MS2 run on coloradoite (mercury telluride), (110) facet, 11.5 Å thick film finished: IP = 4.95 eV [experimental value: HgTe (F-43m): ionisation energy 5.5 eV (photoelectric threshold)]
LDA run on triclinic In7P5As2 (P1, #1), neutral V_In (site 2 of 4), 28 atoms/cell finished: calculated occupied-unoccupied gap = 0.000 eV
GGA-PBEsol run on orthorhombic Hf4ZrN5 (Immm, #71), (010) facet, 4.5 Å thick film finished: work function = 2.90 eV
SevenNet-l3i5 (machine-learned potential) run on NbWSi4 (C2/m) finished: formation energy = -0.44 eV/atom
GGA-PBEsol run on orthorhombic IrCo5 (Cmmm, #65), (010) facet, 5.3 Å thick film finished: mean distance to the closest neighbouring atom = 2.507 Å, slab thickness d between the centres of the outermost atoms = 3.546 Å, shortest interatomic distance = 2.507 Å
revPBE run on orthorhombic Sc2TaNbO8 (Immm, #71) (remark: doubtful: it includes the strain energy of another functional's geometry) finished: formation energy = -3.00 eV/atom
LDA run on rocksalt titanium nitride (Fm-3m, #225), (110) facet, 7.4 Å thick film finished: E_surf = 3.31 J m⁻²
GGA-PBE run on triclinic Sb4Se3Te3 (P1, #1) finished: unit-cell edge length a = 4.202 Å, unit-cell edge length b = 7.274 Å, c-axis lattice parameter = 10.83 Å
GGA-PBEsol run on Mg4In8SbAs3 (Cm) finished: calculated band-gap energy = 0.00 eV
GGA-PBEsol run on monoclinic TaPO5 (C2/c, #15) finished: volume per atom = 12.9 Å^3/atom [experimental value: TaPO5 (P21/c): volume 14.08 Å³/atom (diffraction)]
GGA-PBE run on orthorhombic Ge2N2O (Imm2, #44) finished: volume per atom = 14.3 Å^3/atom [experimental value: Ge2N2O (Cmc21): volume 13.68 Å³/atom (diffraction)]
GGA-PBEsol run on monoclinic OsSbS (P21/c, #14), (001) facet, 5.8 Å thick film finished: work function = 4.69 eV
GGA-PBE run on Al4P3As (R3m), (11-20) surface, 7.9 Å film finished: E_vac − E_CBM = 4.31 eV
GGA-PBE run on Cr (Im-3m), (110) surface, 4.0 Å film (remark: doubtful) finished: E_surf = 3.23 J m⁻² [experimental value: Cr (bcc, Im-3m): mean surface energy 2.2 J/m²]
PET-OMat-S+D3(BJ) (machine-learned potential) run on rhombohedral GaAlP2 (R3m, #160), neutral Ga_P (next to 3 Al and 1 Ga), 28 atoms per supercell, pure elements as reference finished: defect formation energy = 3.39 eV
LDA run on rhombohedral LiAgCl2 (R3m, #160), (11-20) facet, 8.0 Å thick film finished: calculated band-gap energy = 2.70 eV